Simulation summary

crystal & space group & system & experiment & method & result \\
\hline
In2Ga4Te5Se & No. 8 & +1.5% biaxial strain parallel to (010) & - & HSE06+D3 & calculated minimum direct energy gap 1.595 eV; E_strain 1.508 meV per atom; average of the two in-plane principal stresses (tension taken as positive) 0.528 GPa \\
PtS2Cl6 & P-1 & at 1 GPa & - & B3PW91 & calculated minimum direct energy gap 3.408 eV \\
Pb4Sn3S7 & No. 44 & - & - & PBE0 & calculated minimum direct energy gap 0.795 eV \\
Sr3MoO6 & No. 14 & - & - & hybrid DFT (HSE06) & calculated minimum direct energy gap 3.884 eV \\
bixbyite In2O3 & Ia-3 & +0.75% biaxial strain in the (111) plane & unstrained In2O3 (cubic bixbyite, Ia-3): band gap = 2.7 eV (single crystal, photoemission) & hybrid DFT (HSE06) & calculated minimum direct energy gap 2.518 eV \\
NiSe5SF2 & P1 & - & - & vdW-DF2 & calculated minimum direct energy gap 0.771 eV \\
La3Y2GaO9 & P3m1 & - & - & DFT (r2SCAN) & calculated minimum direct energy gap 1.748 eV \\
RbLaS2 & No. 166 & in the RbLaSe2 lattice & - & hybrid DFT (HSE06) & calculated minimum direct energy gap 3.931 eV; directional harmonic mean hole mass ⟨1/m_h*⟩⁻¹ 0.794 m_e \\
In2NbVO8 & No. 3 & in the In2TaNbO8 lattice & - & hybrid DFT (HSE06) & calculated minimum direct energy gap 3.470 eV \\
InWN3 & No. 26 & +3% biaxial strain parallel to (001) & - & hybrid DFT (HSE06) & calculated minimum direct energy gap 2.101 eV; 50th-percentile optical transition energy 4.635 eV \\
Sr2P2O5 & No. 71 & - & - & PBEsol+D3 & calculated minimum direct energy gap 0.858 eV \\
Cd6S2Se3Te & No. 8 & +1.6% biaxial strain parallel to (001) & - & PBE0-1/3 & calculated minimum direct energy gap 2.474 eV \\
CdHg2ZnTe4 & No. 82 & +0.8% biaxial strain parallel to (001) & - & hybrid DFT (HSE06) & calculated minimum direct energy gap 0.761 eV; E_strain 0.567 meV per atom; average of the two in-plane principal stresses (tension taken as positive) 0.372 GPa \\
Zn3Hg5Se4Te4 & No. 8 & P1-type order, 58% pairs of dissimilar atoms & - & hybrid DFT (HSE06) & calculated minimum direct energy gap 0.180 eV \\
Cd3HgS2Se2 & R3m & -0.8% biaxial strain in the (11-20) plane & - & hybrid DFT (HSE06) & calculated minimum direct energy gap 1.166 eV; E_strain 1.101 meV per atom; average of the two in-plane principal stresses (tension taken as positive) -0.682 GPa \\
CaSc2O4 & No. 62 & uniaxially strained by +4.5% along [010] & - & PBE0 & calculated minimum direct energy gap 5.940 eV \\